Simulation summary

| crystal | symmetry | system | experimental value | method | V/N [A^3/atom] |
|---|---|---|---|---|---|
| Ru4GeSi3 | R3 | - | - | PET-OMat-S (machine-learned potential) | 13.6 |
| wurtzite AlP | P63mc | +1% uniaxial strain along [1-100] | - | GFN1-xTB (tight binding) | 21.6 |
| Al3PAs2 | P3m1 | - | - | AM05 | 22.4 |
| Sn3Se2Te | I4/mmm | under biaxial strain of -1% in the (100) plane | - | PET-MAD-S 1.6 (machine-learned potential) | 28.8 |
| Nb2Ta2HfN5 | I4mm | - | - | PBEsol | 10.7 |
| wurtzite AlAs | - | - | AlAs (F-43m): volume 22.67 Å³/atom (diffraction) | LAK | 23.6 |
| RuSe2 | Pnnm | - | RuSe2 (Pa-3): volume 17.42 Å³/atom (diffraction) | LDA | 17.6 |
| GaLiCl4 | C2/m | - | - | PET-OMat-S+D3(BJ) (machine-learned potential) | 21.0 |
| NbLi7O6 | R3 | - | - | PET-OMat-S (machine-learned potential) | 9.5 |
| Zr2SSe3 | P3m1 | - | - | rev-vdW-DF2 | 24.6 |
| AlGa3N4 | Cm | under biaxial strain of +3% in the (100) plane | - | LDA | 11.5 |
| SnCa2PCl3 | P4/mmm | - | - | PBE | 27.4 |